Al4Nb (R-3m, no. 166) / PBEsol / wavenumber of the lowest-lying optical phonon at the Brillouin zone centre (negative if imaginary) 89.05 cm^-1 / ab-plane electron-phonon resistivity at 300 K 13.27 uOhm cm / phonon-limited resistivity along the c axis at 300 K 23.60 uOhm cm / electron-phonon coupling constant λ 0.659 / electron MFP at 300 K 6.293 nm
CKO3 (R-3c, no. 167) / SevenNet-l3i5 (machine-learned potential) / V/N 19.1 A^3/atom; vs measured: CKO3 (P21/c): volume 15.33 Å³/atom (diffraction)
Br3MgPZn2 (Pm, no. 6) / r2SCAN+rVV10 / formation energy per atom -1.08 eV atom⁻¹
In5Ga2P5As2 (R3m), at 1 GPa / PBEsol (remark: without LO-TO splitting) / highest optical phonon frequency at Γ 365 cm^-1
CdTe5Zn4 (R3m, no. 160) / r2SCAN / directional harmonic mean hole mass ⟨1/mh*⟩⁻¹ 0.316 m0
MnP-type PdSi (Pnma), -3% biaxial strain in the (001) plane / r2SCAN (remark: without LO-TO splitting) / highest optical phonon frequency at Γ 395 cm^-1
AgInSeSnTe3 (P1, no. 1) / PET-OMAD-S (machine-learned potential) / V/N 31.6 A^3/atom
PtTa5 (C2/m, no. 12), (100) in-plane biaxial strain of +1.5%, no out-of-plane cell relaxation / N12 / near-Fermi-level density of states (DOS, window half-width ≈ 0.2 eV) 0.695 states/eV per atom / energy difference ΔE with respect to the unstrained lattice 10.83 meV per atom / mean biaxial stress (tension positive) 7.016 GPa